Na2ZnCuF6 (Amm2) by PBEsol -> cell volume per atom 11 A^3/atom
FePt2Pd2Ni3 (P2/m) by HISS -> cell volume per atom 14 A^3/atom
InB4P3Sb2 (Cm) by rev-vdW-DF2 -> cell volume per atom 17 A^3/atom
bct Si (I4/mmm) by LDA -> cell volume per atom 21 A^3/atom [lab value: Si (Fd-3m): volume = 20.02 Å³/atom (diffraction)]
RaMg2S3 (Immm) by PBEsol -> cell volume per atom 23 A^3/atom
HfTi3Si4 (Pmc21) by PBEsol -> cell volume per atom 15 A^3/atom
Rb4SbAsSn2H2 (Pm) by PET-OMat-S (machine-learned potential) -> cell volume per atom 35 A^3/atom
Al2B4SbAs5 (Cm) by PBEsol -> cell volume per atom 17 A^3/atom
Ti2N2S (Cmc21) by r2SCAN -> cell volume per atom 18 A^3/atom
titanium (P6/mmm) by PBEsol -> cell volume per atom 16 A^3/atom [lab value: Ti (P63/mmc): volume = 17.66 Å³/atom (diffraction)]
Zr2BN (Cmcm) by MACE-MPA-0 (machine-learned potential) -> cell volume per atom 13 A^3/atom
FeNi2O4 (Fd-3m) by r2SCAN -> cell volume per atom 10 A^3/atom
tetragonal lanthanum niobate by HSE06 -> cell volume per atom 14 A^3/atom [lab value: LaNbO4 (C2/c): volume = 13.85 Å³/atom (diffraction)]
Sc2IrRu3As4 (C222) by PBEsol -> cell volume per atom 17 A^3/atom
LaAuAlGa5 (P4mm) by r2SCAN -> cell volume per atom 20 A^3/atom
Ca6NiAs2 (P-62m) by r2SCAN -> cell volume per atom 27 A^3/atom
CaTl3 (Pm-3m) by r2SCAN -> cell volume per atom 28 A^3/atom [lab value: volume = 27.54 Å³/atom (diffraction)]
CuAu3InSb (R3m) by PBEsol -> cell volume per atom 19 A^3/atom
MoWCo3Pt4 (Cm) by PET-OMat-S (machine-learned potential) -> cell volume per atom 14 A^3/atom
vacancy-ordered double perovskite rubidium hexachlorozirconate by SevenNet-l3i5+D3(BJ) (machine-learned potential) -> cell volume per atom 29 A^3/atom [lab value: volume = 29.29 Å³/atom (diffraction)]
Sr2NbSbO7 (Cm) by r2SCAN -> cell volume per atom 14 A^3/atom
MnFe4Co (P3m1) by PBEsol -> cell volume per atom 10 A^3/atom
SrTe3 (P-421m) by WC -> cell volume per atom 31 A^3/atom
Tl5BiSe4 (C2/m) by SevenNet-0 (machine-learned potential) -> cell volume per atom 35 A^3/atom